## tetragonal La2SbO in No. 129
isotropic Eliashberg theory in r2SCAN results
isotropic Eliashberg Tc: 0.4 K

## hexagonal LaRh3B2 in No. 191
isotropic Eliashberg theory in PBEsol results
isotropic Eliashberg Tc: 4.7 K
measured: superconducting temperature 2.5 K (roughly, from the heat capacity, on a polycrystal)

## monoclinic Sc5Se6 in No. 12
isotropic Eliashberg theory in r2SCAN results
isotropic Eliashberg Tc: 0.3 K

## orthorhombic ordered Zr0.25Ti0.75N in No. 65
isotropic Eliashberg theory in r2SCAN results
isotropic Eliashberg Tc: 13.6 K

## tetragonal Na2Mg5In3 in No. 139
isotropic Eliashberg theory in r2SCAN results
isotropic Eliashberg Tc: 0.0 K

## tetragonal V8N in No. 136
isotropic Eliashberg theory in r2SCAN results
isotropic Eliashberg Tc: 4.6 K

## Y4AlSe3 in Pm-3m
isotropic Eliashberg theory in r2SCAN results
isotropic Eliashberg Tc: 0.0 K

## NbTcAl in P4/nmm
isotropic Eliashberg theory in r2SCAN results
isotropic Eliashberg Tc: 0.0 K

## AlB2-type NbB2 in P6/mmm
isotropic Eliashberg theory in r2SCAN results
isotropic Eliashberg Tc: 12.4 K
measured: superconducting temperature 0.62 K (AlB2 type, also reported non-superconducting)

## tetragonal CaRhGe in No. 129, spin-orbit: if heavy
isotropic Eliashberg theory in r2SCAN results
isotropic Eliashberg Tc: 0.0 K

## tetragonal Sc4GeS3 in No. 139
isotropic Eliashberg theory in r2SCAN results
isotropic Eliashberg Tc: 0.0 K

## tetragonal Sc4TiN5 in No. 87, spin-orbit: if heavy
isotropic Eliashberg theory in r2SCAN results
isotropic Eliashberg Tc: 0.1 K

## Y4P3 in R-3m
isotropic Eliashberg theory in r2SCAN results
isotropic Eliashberg Tc: 0.0 K

## monoclinic La4Ga2Sn5 in No. 12, spin-orbit: if heavy
Eliashberg theory (on r2SCAN's linear response, with PBEsol's spin-orbit correction) results
isotropic Eliashberg Tc: 1.7 K
Tc (anisotropic Eliashberg, r2SCAN, any SOC correction included): 1.8 K
EPC constant λ: 0.67
logarithmic average phonon frequency ω_log in r2SCAN, including any spin-orbit correction: 7.3 meV
Sommerfeld coefficient γ (r2SCAN, SOC-corrected where applicable): 19.67 mJ/(mol K²)
clean-limit London penetration depth (r2SCAN, with any spin-orbit correction): 94 nm

## trigonal ZrNb2C3 in No. 164
isotropic Eliashberg theory in r2SCAN results
isotropic Eliashberg Tc: 8.4 K

## rhombohedral Th2AsTe in No. 166
isotropic Eliashberg theory in PBEsol results
isotropic Eliashberg Tc: 0.0 K

## hexagonal YPt2In in No. 194
isotropic Eliashberg theory in r2SCAN results
isotropic Eliashberg Tc: 0.4 K

## orthorhombic Ca2InN in No. 63
isotropic Eliashberg theory in PBEsol results
isotropic Eliashberg Tc: 1.6 K
measured: superconducting temperature 0.6 K (from the heat capacity's jump, on a polycrystal)

## La3Ni2B2N3 in I4/mmm
isotropic Eliashberg theory in PBEsol results
isotropic Eliashberg Tc: 1.0 K
measured: superconducting temperature 12 K

## ThNbC2 in Pnma
isotropic Eliashberg theory in PBEsol results
isotropic Eliashberg Tc: 0.5 K

## tetragonal NbSiAs in No. 129
isotropic Eliashberg theory in PBEsol results
isotropic Eliashberg Tc: 0.0 K
measured: superconducting temperature 8.2 K (PbFCl type)

## orthorhombic Sr2Ag5Zn5 in No. 47
isotropic Eliashberg theory in r2SCAN results
isotropic Eliashberg Tc: 0.8 K

## tetragonal Tb4Se5 in No. 87
isotropic Eliashberg theory in r2SCAN results
isotropic Eliashberg Tc: 0.1 K

## orthorhombic YRhGa in No. 62
isotropic Eliashberg theory in PBEsol results
isotropic Eliashberg Tc: 1.2 K